Computed values

[SOGGA] chalcopyrite cadmium tin phosphide: theoretical maximum gap around the Fermi energy = 0.338 eV, theoretical occupied-unoccupied gap = 0.338 eV; vs observed: band gap 1.17 eV